DFT results

Crystal	Symmetry	Case	Theory	Result	lab value
orthorhombic GeS	Pnma	-	rev-vdW-DF2	volume 20.9 Å³/atom	volume 20.48 Å³/atom (diffraction)
Sr2ZrRuO6	I4/m	-2.4% biaxial strain in the (100) plane	PBEsol	net moment 0.20 μB/atom	-
GeSiO4	I41md	+0.75% uniaxial strain along [001]	PBE0@PBE	calculated band gap 5.67 eV	-
CoFe	Pm-3m, no. 221	+2% uniaxial strain along [111]	rSCAN	net moment 2.41 μB/atom	unstrained CoFe (ordered CsCl type, Pm-3m): saturation moment per atom 2.5 μB (298 K, atomically ordered, approximate value)
alpha-PbO	-	-	vdW-DF-cx	hole mass (harmonic mean over directions) 3.655 m_e	-
BaSnO₂S	P4/mmm, no. 123	at 8 GPa	PBEsol	volume 16.6 Å³/atom	-
Mn₃Co₆Ga₂Sn	P-3m1, no. 164	-1.2% uniaxial strain along [0001]	PBEsol	net moment 1.10 μB/atom	-
Mn3B2O6	Pnnm	-	r2SCAN	net moment 0.00 μB/atom	-
CsCl-type RbBr	Pm-3m	-	HSE06	calculated band gap 5.28 eV	RbBr (NaCl structure, Fm-3m): band gap 7.51 eV
Nb₃Se₄	P6₃/m, no. 176	on the lattice of Nb3Te4	PBEsol	bulk modulus 25 GPa	-
NbTaC	P3m1, no. 156	-	SevenNet-l3i5 (machine-learned potential)	volume 14.2 Å³/atom	-
3R-MoS₂	R3m, no. 160	+1.2% uniaxial strain along [11-20]	LDA	calculated smallest direct gap 1.714 eV	-